First-principles data

Al3 Ga5 Se7 Te1 (P3m1, #156), (0001) biaxial strain, ε∥ = -2.25%, ε⊥ = 0 | r2SCAN+D3(BJ) (remark: without LO-TO splitting) | highest zone-center phonon 471 cm-1
tetragonal silver indium diselenide, +1% equibiaxial strain in (110) | PET-OMat-S (machine-learned potential) (remark: without LO-TO splitting) | highest zone-center phonon 189 cm-1 [experiment: unstrained AgInSe2 (I-42d): highest zone-centre phonon = 219 cm⁻¹ (single crystal, polarised far-infrared reflectivity at room temperature)]
Au1 Ir4 Ni1 (P4/mmm, #123) | GAM (remark: without LO-TO splitting) | highest zone-center phonon 245 cm-1
Ir1 Ni3 Ru5 (P31m, #157) | PET-OMat-S (machine-learned potential) (remark: without LO-TO splitting) | highest zone-center phonon 242 cm-1
tin ditelluride (SnTe₂) (P2₁/c, #14) | DFT (LDA) (remark: without LO-TO splitting) | highest zone-center phonon 186 cm-1
Co1 Mn1 Se4 Zn2 (P4̄2m, #111), uniaxial ε_[001] = +1.5%, ε⊥ = 0 | DFT-r2SCAN (remark: without LO-TO splitting) | highest zone-center phonon 253 cm-1
barium trisulfide (BaS₃) (Cmcm, #63) | PET-OMAD-S (machine-learned potential) (remark: without LO-TO splitting) | highest zone-center phonon 481 cm-1
cubic diamond (carbon), +1.2% strain applied along the [111] axis | r2SCAN+D4 (remark: without LO-TO splitting) | highest zone-center phonon 1327 cm-1 [experiment: unstrained C (diamond, Fd-3m): highest zone-centre phonon = 1332 cm⁻¹ (single crystal, T2g, Raman)]
As2 In4 P1 Sb1 (I4̄, #82), -1% equibiaxial strain in (001) | DFT-r2SCAN (remark: without LO-TO splitting) | highest zone-center phonon 300 cm-1
ScInOSe2 (P4/nmm) | SevenNet-l3i5 (machine-learned potential) (remark: without LO-TO splitting) | highest zone-center phonon 517 cm-1
Au1 B1 Se2 (I4̄2d, #122) | DFT-r2SCAN (remark: without LO-TO splitting) | highest zone-center phonon 554 cm-1
SrCaIr2Fe2Sn4 (C222) | DFT-PBEsol (remark: not the ground state; without LO-TO splitting) | highest zone-center phonon 223 cm-1